Calculated properties

At the optPBE-vdW level, Fe2P-type GePt2 shows an electronic density of states near the Fermi level (within about 0.4 eV) of 0.262 states/eV per atom. At the DFT-r2SCAN level, cadmium at the titanium position in AlCTi2 MAX phase [No. 194] (1 in 16) shows a lattice constant a of 3.067 Å, a unit-cell edge length c of 13.80 Å, an average distance from the dopant site to its 3 nearest neighbors of 2.440 Å and a ΔV/V (per-atom volumes) of 1.223 %. At the MACE-MPA-0 (machine-learned potential) level, monoclinic BiCaClS2 [No. 12] shows a formation energy from the elements of -1.4 eV/atom. According to DFT-PBEsol, triclinic Ag4ScY [No. 2] has an electronic density of states near the Fermi level (within about 0.4 eV) of 0.423 states/eV per atom. According to DFT-r2SCAN, copper at the cobalt position in tetragonal Cl2CoO2Sr2 [No. 139] (1 in 5) has a lattice constant a of 4.028 Å, a unit-cell edge length c of 15.35 Å, an average distance from the dopant site to its 4 nearest neighbors of 2.008 Å and a ΔV/V (per-atom volumes) of 0.247 %. At the DFT-PBEsol level, the (100) tetragonal Ge3Ti4V surface [No. 140] (9.9 Å film) shows a γ_surf of 2.4 J m⁻². At the DFT-r2SCAN level, the (110) monoclinic CNNbTi surface [No. 12] (7.8 Å film) shows an electronic density of states near the Fermi level (within about 0.2 eV) of 0.370 states/eV per atom. According to DFT-HSE06, tetragonal Au2Nb [No. 139] (remark: doubtful: it includes the strain energy of another functional's geometry) has a formation energy from the elements of -0.1 eV/atom. According to DFT-HSE06, the (001) facet of monoclinic KAsF6 (potassium hexafluoroarsenate(V)) [No. 12] (12.6 Å film) has an ionisation energy of 11.3 eV. According to r2SCAN+D3(BJ), tetragonal In2Mg6N [No. 123] has an electronic density of states near the Fermi level (within about 0.4 eV) of 0.299 states/eV per atom. According to HSE03, the (11-20) trigonal AgAuCoSn2 surface [No. 156] (8.7 Å film) has a calculated band gap of 0.0 eV. At the DFT-HSE06 level, the (010) surface of Ta5Sn [Cmmm] (20.5 Å film) shows a work function Φ of 5.0 eV. According to r2SCAN+D3(BJ)-ATM, cadmium at the aluminum position (site 6 of 7) in monoclinic Al7As5GaP3 [No. 6] (1 in 14) has a calculated largest energy gap near the Fermi level of 1.406 eV and a calculated energy gap between occupied and unoccupied states of 0.000 eV. At the PET-OMat-S (machine-learned potential) level, the (010) monoclinic AuCdKS2 surface [No. 13] (10.7 Å film) shows a γ_surf of 0.4 J m⁻². According to DFT-r2SCAN, hexagonal Ga2Y [No. 191] has a volume of 21 Å³ per atom. When it is measured, the volume is 21.10 Å³/atom (diffraction). At the DFT-r2SCAN level, Be4HfZr [C2/m] shows an electronic density of states near the Fermi level (within about 0.4 eV) of 0.562 states/eV per atom and a mixing enthalpy with respect to P6/mmm Be2Hf and P6/mmm Be2Zr of 1.017 meV/atom. According to DFT-HSE06, orthorhombic Ba3Br5PSr [No. 44] has a formation energy from the elements of -2.2 eV/atom. At the r2SCAN+D4 level, the (110) orthorhombic Cu2S3Si surface [No. 36] (16.3 Å film) shows a γ_surf of 0.6 J m⁻². According to DFT-r2SCAN, cubic antiperovskite Ca3OSn has a volume of 22 Å³ per atom. In the lab, Ca3OSn (Pm-3m) shows a volume of 22.59 Å³/atom (diffraction). According to DFT-r2SCAN, Ag substituting for Cd in CdAl2SnO6 [P-3m1] (1 in 4) (remark: doubtful: the moment doesn't fit the electron count, so bands are partly filled on this k-mesh) has a total spin moment per cell of 1.125 μB and a largest local spin magnetic moment μ_spin of 0.562 μB. At the HSE03 level, calcium at the strontium position (site 1 of 2) in tetragonal AsP5Sr8 [No. 82] (12.5% Ca) shows an electronic density of states near the Fermi level (within about 0.4 eV) of 0.757 states/eV per atom. According to DFT-HSE06, trigonal Co7Ge3Si [No. 156] (remark: doubtful) has a formation energy from the elements of -0.1 eV/atom. According to DFT-HSE06, the (110) tetragonal Pd5Sc4Zr surface [No. 123] (4.6 Å film) (remark: doubtful: it includes the strain energy of another functional's geometry) has a γ_surf of 1.2 J m⁻². At the v2-sregTM level, tetragonal Al2Ni4ScTi [No. 123] shows an electronic density of states near the Fermi level (within about 0.4 eV) of 0.683 states/eV per atom. According to r2SCAN+D3(BJ), S substituting for O (site 1 of 3) in Ca2AlTaO6 [P21/c] (1 in 24) has a substitution energy of 4.9 eV. At the DFT-r2SCAN level, a neutral missing tin atom (site 1 of 4) in hexagonal GaMn6Sn5Zr [No. 187] (39-atom cell, from the pure elements) shows a defect formation enthalpy ΔH_f of 1.6 eV. At the sX-LDA level, monoclinic C2NY6 [No. 12] shows a calculated band gap of 0.0 eV. According to DFT (LDA), Cr substituting for W in HfWSi [Pnma] (1 in 8) has an electronic density of states near the Fermi level (within about 0.4 eV) of 0.453 states/eV per atom. According to vdW-DF3-opt1, the (100) orthorhombic GeWZr surface [No. 62] (14.0 Å film) has an electronic density of states near the Fermi level (within about 0.2 eV) of 0.570 states/eV per atom. According to N12, a neutral missing sulfur atom (next to 3 Hg and 1 Zn) in monoclinic Hg3MgS6Zn2 [No. 8] (36-atom cell, from the pure elements) (remark: doubtful: it includes the strain energy of another functional's geometry) has a defect formation enthalpy ΔH_f of 1.5 eV. At the DFT (LDA) level, Ba3In2AsP3 [Cm] (remark: doubtful: it includes the strain energy of another functional's geometry) shows a mixing enthalpy with respect to C2/m Ba3In2As4 and C2/m Ba3In2P4 of 11.67 meV/atom. According to TASK, the (101) surface of RbCaCl3 [P4/mbm] (8.7 Å film) (remark: doubtful) has a calculated minimum direct energy gap of 7.462 eV.